Calculations on Cd4SSe2Te [Amm2] (under an applied pressure of 4 GPa) with LC-ωPBE yield a calculated minimum direct energy gap of 5.756 eV.
With HSE12s, we obtain for Al5GaP5As [Pmm2] (+6.75% shear, axes [001] and [010]) a calculated minimum direct energy gap of 1.884 eV and a directionally averaged hole effective mass (harmonic mean) of 0.327 m_e.
Calculations on SrAg2SnS4 (strontium silver tin sulfide) [I222] (-2.4% [010] uniaxial strain, lateral dimensions fixed) with HSE06 yield a calculated minimum direct energy gap of 1.978 eV.
Calculations on Ba2AuS2Br [R-3m] with LDA yield a calculated minimum direct energy gap of 2.634 eV.
With DD-r2SCANH, we obtain for 2H beta-CuCNS (+2.25% shear, axes [0001] and [11-20]) a calculated minimum direct energy gap of 4.206 eV. In the lab, CuCNS (rhombohedral beta-CuCNS, R3m) shows a smallest direct gap of 3.84 eV (film, UV-vis absorption).
With r2SCAN, we obtain for stannite Cu2HgSiTe4 (-1% axial strain in the [100] direction) a calculated minimum direct energy gap of 0.319 eV.
With HSE06, we obtain for InAlS2 [Cm] a calculated minimum direct energy gap of 1.519 eV.
With HSE06, we obtain for PbTaNO2 [P4mm] (in the unit cell of CaTaNO2) a calculated minimum direct energy gap of 2.628 eV and a directionally averaged hole effective mass (harmonic mean) of 0.324 m_e.
Calculations on lead(IV) fluoride [C2/c] with rVV10 yield a calculated minimum direct energy gap of 1.243 eV.
With HSE06, we obtain for Cu2HgSiSeS2Te [Cm] a calculated minimum direct energy gap of 1.276 eV.
With HSE06, we obtain for ZrSnTe4 (zirconium tin telluride) [Cmc2_1] (under an applied pressure of 1.5 GPa) a calculated minimum direct energy gap of 0.544 eV.
Calculations on LiSbO2 [P2_1/m] with TM yield a calculated minimum direct energy gap of 3.310 eV.